First-principles data

formula; space group; case; functional; remark; theoretical energy band gap [eV]; measured
tetragonal YC2; I4/mmm; -; r2SCAN; -; 0.00; band gap = 0 eV (CaC2 type (C11a), body-centred tetragonal, a metal, no gap)
LiO; P-6m2; +3% shear strain between [0001] and [11-20]; HSE06; -; 4.11; unstrained LiO (P63/mmc): optical gap = 3.0 eV (powder, 295 K, UV/Vis diffuse reflectance)
LaPt2ScZn; I-4m2; (001) in-plane biaxial strain of -1.5%; HSE06; -; 0.00; -
Fr4Au4Se3S; Imm2; at 4.5 GPa; optB86b-vdW; -; 1.52; -
ordered Mg0.5Zn0.5PbSe2; P-42m; -; GLLB-SC; -; 1.14; -
ordered AlP0.25As0.75; Pmm2; under uniaxial strain of -4.5% in the [001] direction, other dimensions fixed; SOGGA11-X; -; 3.50; -
ordered NaMg0.5Zn0.5As; P-4m2; -; DD-PBE0; -; 1.03; -
CHf3N3Nb; Amm2; -; HSE06; -; 0.00; -
AuCNO; Cmcm; with the lattice vectors of AgNCO; HSE06+D3; doubtful: it relaxed to a cell whose proportions differ from the given one's by over 8%; 2.03; -
Au7Rh; Fm-3m; on the lattice of Ir7Rh; HSE06; -; 0.00; -
HfRhPt; Imm2; on the lattice of TaRhPt; HSE06; doubtful: it relaxed to a cell whose proportions differ from the given one's by over 8%; 0.00; -
Al2In2PAsSb2; Cm; -1.5% uniaxial strain along [100]; HISS; -; 0.83; -
B6PAs3Sb2; P3m1; -; HISS; -; 1.34; -
N2ScZr; P4/mmm; uniaxial [110] strain of -1%; HISS; -; 0.00; -
Fe5Ni; P4/mmm; +3% uniaxial strain along [001]; LDA; not the ground state; 0.00; -
Cu2Ni; I4/mmm; uniaxial [110] strain of -0.8%; HSE06; -; 0.00; -